DFT results

MgAgAs-type AuScSn (at 1.5 GPa) was studied in PBEsol, where its lowest Γ-point phonon frequency excluding acoustic modes (imaginary reported as negative) equals 157.7 cm^-1, its isotropic average of the lattice thermal conductivity tensor at room temperature equals 12.44 W/mK and its Tr(κ_L)/3 at room temperature with zero isotopic mass variance equals 12.56 W/mK. Measurements on AuScSn (F-43m) at ambient pressure find a thermal conductivity of 11 W/(m K) (polycrystal, 295 K, less the electrons' part, flash diffusivity with Dulong-Petit heat capacity).
CaI6MgV (space group P312) (-1% biaxial strain in the (0001) plane) was studied in rVV10, where its lowest Γ-point phonon frequency excluding acoustic modes (imaginary reported as negative) equals 44.47 cm^-1.
AgAuBaF6 (space group C2) was studied in vdW-DF-C09, where its lowest Γ-point phonon frequency excluding acoustic modes (imaginary reported as negative) equals 56.23 cm^-1.
Within r2SCAN, Ta2O5 (space group C2/m) (at 6 GPa) is found to have a lowest Γ-point phonon frequency excluding acoustic modes (imaginary reported as negative) of -126.2 cm^-1, a mean clamped-ion dielectric constant of 4.909 and a directionally averaged long-wavelength refractive index of 2.216. In the lab, Ta2O5 (phase not stated) at ambient pressure shows an electronic permittivity of 4.8 and a refractive index of 2.24 (single crystal, at 514.5 nm).
Mg3O8Si2Zn (space group Cm) was studied in rigid-ion Morse (force field), where its lowest Γ-point phonon frequency excluding acoustic modes (imaginary reported as negative) equals 65.03 cm^-1.
AlNi3Ti2 (space group P4/mmm) (on the lattice of Ti2Ru3Al) was studied in PET-OMat-S (machine-learned potential), where its lowest Γ-point phonon frequency excluding acoustic modes (imaginary reported as negative) equals 41.70 cm^-1.
Hf2Si (space group I4/mcm) (+2% uniaxial strain along [110], other dimensions held) was studied in HSE06, where its lowest Γ-point phonon frequency excluding acoustic modes (imaginary reported as negative) equals 98.38 cm^-1.
IrPt (space group P4/nmm) (on the lattice of FePt) was studied in HSE06 (remark: doubtful: it relaxed to a cell whose proportions differ from the given one's by over 8%), where its lowest Γ-point phonon frequency excluding acoustic modes (imaginary reported as negative) equals 113.1 cm^-1.
K2CaPbBr6 (space group R3) was studied in LC-ωPBE+SOC, where its lowest Γ-point phonon frequency excluding acoustic modes (imaginary reported as negative) equals 39.00 cm^-1.
Bi2CaO4 (space group C2/m) was studied in r2SCAN, where its lowest Γ-point phonon frequency excluding acoustic modes (imaginary reported as negative) equals 62.40 cm^-1, its mean clamped-ion dielectric constant equals 4.580 and its directionally averaged long-wavelength refractive index equals 2.140.
Within r2SCAN, Y5SbP4 (space group Immm) is found to have a lowest Γ-point phonon frequency excluding acoustic modes (imaginary reported as negative) of 77.40 cm^-1.
Cu4GaLu (space group Cmmm) was studied in PBEsol, where its lowest Γ-point phonon frequency excluding acoustic modes (imaginary reported as negative) equals 69.29 cm^-1, its λ_e-ph equals 0.344 and its electron MFP at room temperature equals 9.733 nm.
Within PET-OMat-S (machine-learned potential), FeNi2RuY4 (space group I4/mmm) (-0.75% biaxial strain in the (110) plane) is found to have a lowest Γ-point phonon frequency excluding acoustic modes (imaginary reported as negative) of 80.93 cm^-1.
BAl3Sb4 (space group R3m) (at 0.5 GPa) was studied in MACE-MPA-0 (machine-learned potential), where its lowest Γ-point phonon frequency excluding acoustic modes (imaginary reported as negative) equals 42.33 cm^-1.
BiHfTi2 (space group P4/mmm) was studied in PBEsol, where its lowest Γ-point phonon frequency excluding acoustic modes (imaginary reported as negative) equals 100.5 cm^-1.
GeTiZr (space group I4/mmm) was studied in PBEsol, where its lowest Γ-point phonon frequency excluding acoustic modes (imaginary reported as negative) equals 105.0 cm^-1.
Mo2Ni9Ti (space group Fmmm) was studied in PET-OMat-S (machine-learned potential), where its lowest Γ-point phonon frequency excluding acoustic modes (imaginary reported as negative) equals 92.96 cm^-1.
Within SevenNet-l3i5 (machine-learned potential), MoNbSi4 (space group C2/m) (at 4.5 GPa) is found to have a lowest Γ-point phonon frequency excluding acoustic modes (imaginary reported as negative) of 165.5 cm^-1.
CGe3Si2 (space group Imm2) (at 10 GPa) was studied in LDA, where its lowest Γ-point phonon frequency excluding acoustic modes (imaginary reported as negative) equals 82.47 cm^-1.
Within PET-OMat-S (machine-learned potential), Al3CuFe2 (space group P4/mmm) (+1.5% uniaxial strain along [110], other dimensions held) is found to have a lowest Γ-point phonon frequency excluding acoustic modes (imaginary reported as negative) of 132.5 cm^-1.
AuInMg2 (space group Fm-3m) was studied in LDA, where its lowest Γ-point phonon frequency excluding acoustic modes (imaginary reported as negative) equals 62.56 cm^-1.
Pd9AlIn2 (space group Immm) (+0.8% biaxial strain in the (001) plane) was studied in PET-MAD-S 1.6 (machine-learned potential), where its lowest Γ-point phonon frequency excluding acoustic modes (imaginary reported as negative) equals 63.67 cm^-1.
Within GAM, La2O2PSbZn2 (space group P4mm) (+3% uniaxial strain along [100]) is found to have a lowest Γ-point phonon frequency excluding acoustic modes (imaginary reported as negative) of 30.07 cm^-1.
Within MACE-MPA-0 (machine-learned potential), Al2In4NSb5 (space group Pm) is found to have a lowest Γ-point phonon frequency excluding acoustic modes (imaginary reported as negative) of 33.58 cm^-1.
TiNi2 (space group Fd-3m) (-1.6% uniaxial strain along [001]) was studied in HSE06, where its lowest Γ-point phonon frequency excluding acoustic modes (imaginary reported as negative) equals -81.16 cm^-1.
Within r2SCAN, CdZnGa4O8 (space group R3m) is found to have a lowest Γ-point phonon frequency excluding acoustic modes (imaginary reported as negative) of 99.06 cm^-1, an isotropic average of the lattice thermal conductivity tensor at room temperature of 5.553 W/mK, a 300 K lattice thermal conductivity (LTC) transverse to the c axis of 5.590 W/mK and a Tr(κ_L)/3 at room temperature with zero isotopic mass variance of 5.592 W/mK.
tetradymite-type Sb2SeTe2 was studied in optPBE-vdW, where its lowest Γ-point phonon frequency excluding acoustic modes (imaginary reported as negative) equals 42.16 cm^-1.
Within PBEsol, Ag2CdGeTe2Se2 (space group C2) (-0.75% biaxial strain in the (100) plane) is found to have a lowest Γ-point phonon frequency excluding acoustic modes (imaginary reported as negative) of 27.12 cm^-1.
Within PBEsol, FeV2 (space group Fddd) is found to have a lowest Γ-point phonon frequency excluding acoustic modes (imaginary reported as negative) of 111.0 cm^-1.
AlNi2Pd (space group P4/mmm) (-1.5% uniaxial strain along [001]) was studied in r2SCAN, where its lowest Γ-point phonon frequency excluding acoustic modes (imaginary reported as negative) equals 155.4 cm^-1.
wurtzite GeSi (+2.4% shear strain between [11-20] and [0001]) was studied in LDA, where its lowest Γ-point phonon frequency excluding acoustic modes (imaginary reported as negative) equals 66.32 cm^-1.
Within r2SCAN+D3(BJ), IBr (space group Cmcm) (on the lattice of ICl) is found to have a lowest Γ-point phonon frequency excluding acoustic modes (imaginary reported as negative) of 45.37 cm^-1.